DFT results

In2GaAlSb4 (P-4m2) by HSE06 -> theoretical largest gap near E<sub>F</sub> 0.703 eV, theoretical energy gap between occupied and unoccupied states 0.703 eV
tetragonal magnesium germanium arsenide (MgGeAs<sub>2</sub>) (I-42d), beryllium-on-magnesium substitution (Be<sub>Mg</sub>), 1 of 10 replaced by PBEsol -> theoretical largest gap near E<sub>F</sub> 0.701 eV, theoretical energy gap between occupied and unoccupied states 0.701 eV
orthorhombic CuGeO3 (Pmma) by r²SCANh (remark: not the ground state) -> theoretical largest gap near E<sub>F</sub> 2.569 eV, theoretical energy gap between occupied and unoccupied states 2.569 eV, largest atomic spin magnetic moment 0.755 Bohr magnetons [measured: band gap 3.5 eV (orthorhombic chain germanate, optical absorption)]
zinc-blende GaN (F-43m), B substituting for Ga, 1 in 16 by DD-r²SCANH -> theoretical largest gap near E<sub>F</sub> 3.674 eV, theoretical energy gap between occupied and unoccupied states 3.674 eV [measured: undoped GaN (sphalerite, F-43m): band gap 3.27 eV]
orthorhombic LiCaSb (Pnma), cadmium-on-lithium substitution (Cd<sub>Li</sub>), 1 of 8 replaced by HSE12s (remark: doubtful) -> theoretical largest gap near E<sub>F</sub> 0.466 eV, total spin magnetic moment of the cell 0.500 Bohr magnetons, largest atomic spin magnetic moment 0.035 Bohr magnetons
triclinic InAl<sub>2</sub>AsSb<sub>2</sub> (P1), neutral antimony vacancy defect (Vac<sub>Sb</sub>) (next to 3 Al and 1 In), periodic cell with 24 atoms by HSE06 -> theoretical largest gap near E<sub>F</sub> 0.247 eV, theoretical energy gap between occupied and unoccupied states 0.000 eV
rhombohedral Mn<sub>3</sub>WO<sub>6</sub> (R3), neutral oxygen vacancy defect (Vac<sub>O</sub>) (site 2 of 2), periodic cell with 40 atoms by GW (G0W0@r²SCAN) -> theoretical largest gap near E<sub>F</sub> 1.950 eV, theoretical energy gap between occupied and unoccupied states 1.950 eV
orthorhombic Rb<sub>2</sub>AuBi (Cmcm), magnesium-on-gold substitution (Mg<sub>Au</sub>), doped with 25% magnesium by PBEsol -> theoretical largest gap near E<sub>F</sub> 0.536 eV, theoretical energy gap between occupied and unoccupied states 0.000 eV
NaHf2VF11 (C2/m) by r²SCAN0 -> theoretical largest gap near E<sub>F</sub> 5.271 eV, theoretical energy gap between occupied and unoccupied states 5.138 eV, largest atomic spin magnetic moment 2.736 Bohr magnetons
tetragonal Sn<sub>2</sub>TiO<sub>4</sub> (P4<sub>2</sub>/mbc), tungsten-on-titanium substitution (W<sub>Ti</sub>), 1 of 4 replaced by PBEsol (remark: doubtful) -> theoretical largest gap near E<sub>F</sub> 0.707 eV [measured: Sn2TiO4 (P42/mbc): optical gap 1.5 eV (roughly, the onset of the photovoltage, at an unstated temperature, by surface photovoltage spectroscopy, on a powder)]
alpha-LiNbWO<sub>6</sub>, neutral tungsten antisite on the lithium site (W<sub>Li</sub>), periodic cell with 36 atoms by PBEsol -> theoretical largest gap near E<sub>F</sub> 1.454 eV, theoretical energy gap between occupied and unoccupied states 0.000 eV
orthorhombic NiVO<sub>4</sub> (Imma) by M08-HX -> theoretical largest gap near E<sub>F</sub> 5.365 eV, theoretical energy gap between occupied and unoccupied states 5.365 eV, largest atomic spin magnetic moment 0.937 Bohr magnetons
6H-SiC (P63mc), Te substituting for Si (site 1 of 3), 1 in 24 by r²SCAN+rVV10 -> theoretical largest gap near E<sub>F</sub> 1.670 eV, theoretical energy gap between occupied and unoccupied states 0.000 eV [measured: undoped SiC (6H, P63mc): band gap 3.02 eV]
rhombohedral MgZnGa<sub>4</sub>O<sub>8</sub> (R3m) by HSE06 -> theoretical largest gap near E<sub>F</sub> 4.010 eV, theoretical energy gap between occupied and unoccupied states 4.010 eV [measured: Zn0.5Mg0.5Ga2O4 (alloy, spinel, Fd-3m): optical gap 4.75 eV (single crystal, 298 K, direct, from α² extrapolation, optical absorption)]
trigonal MgCdZn<sub>4</sub>S<sub>6</sub> (P3m1), neutral zinc vacancy defect (Vac<sub>Zn</sub>) (site 2 of 4), periodic cell with 36 atoms by r2SCAN (remark: doubtful: the moment doesn't fit the electron count, so bands are partly filled on this k-mesh) -> theoretical largest gap near E<sub>F</sub> 2.081 eV, theoretical energy gap between occupied and unoccupied states 0.000 eV
monoclinic Ga<sub>8</sub>TeSe<sub>3</sub>S<sub>4</sub> (Pm), phosphorus-on-sulfur substitution (P<sub>S</sub>) (site 1 of 4), 1 of 8 replaced by HSE06+D3(BJ) -> theoretical largest gap near E<sub>F</sub> 1.504 eV, theoretical energy gap between occupied and unoccupied states 0.000 eV
monoclinic Zn<sub>6</sub>S<sub>3</sub>Se<sub>2</sub>Te (Cm) by OFR2 -> theoretical largest gap near E<sub>F</sub> 1.188 eV, theoretical energy gap between occupied and unoccupied states 1.188 eV
monoclinic KCNSe (P2<sub>1</sub>/c), cesium-on-potassium substitution (Cs<sub>K</sub>), 1 of 8 replaced by B1WC -> theoretical largest gap near E<sub>F</sub> 4.798 eV, theoretical energy gap between occupied and unoccupied states 4.798 eV
monoclinic zirconium trisulfide (ZrS<sub>3</sub>) (P2<sub>1</sub>/m), iron-on-sulfur substitution (Fe<sub>S</sub>) (site 1 of 3), doped with 4.17% iron by HSE06 -> theoretical largest gap near E<sub>F</sub> 1.215 eV, theoretical energy gap between occupied and unoccupied states 1.215 eV, total spin magnetic moment of the cell 2 Bohr magnetons, largest atomic spin magnetic moment 2.818 Bohr magnetons [measured: undoped ZrS3 (P21/m): band gap 2.0 eV (roughly, at an unstated temperature)]
orthorhombic ZrGe<sub>2</sub>Si<sub>3</sub>N<sub>8</sub> (Imm2) by optPBE-vdW -> theoretical largest gap near E<sub>F</sub> 2.075 eV, theoretical energy gap between occupied and unoccupied states 2.075 eV
ZrS<sub>2</sub>I<sub>2</sub>, selenium-on-iodine substitution (Se<sub>I</sub>) in a sheet, 1 of 12 replaced by HSE12 -> theoretical largest gap near E<sub>F</sub> 1.720 eV, theoretical energy gap between occupied and unoccupied states 1.720 eV, total spin magnetic moment of the cell 1 Bohr magnetons, largest atomic spin magnetic moment 0.491 Bohr magnetons
Y3CuSnSeS6 (P63), far pair by PBEsol -> theoretical largest gap near E<sub>F</sub> 1.595 eV, theoretical energy gap between occupied and unoccupied states 1.595 eV
rhombohedral ordered Mg<sub>0.75</sub>Zn<sub>0.25</sub>O (R3m), silver-on-magnesium substitution (Ag<sub>Mg</sub>) (site 2 of 6), doped with 5.56% silver by HSEsol -> theoretical largest gap near E<sub>F</sub> 2.316 eV, theoretical energy gap between occupied and unoccupied states 1.456 eV, total spin magnetic moment of the cell 1 Bohr magnetons, largest atomic spin magnetic moment 0.408 Bohr magnetons
Mn2InTaO6 (R3) by HISS -> theoretical largest gap near E<sub>F</sub> 4.626 eV, theoretical energy gap between occupied and unoccupied states 4.626 eV, largest atomic spin magnetic moment 4.408 Bohr magnetons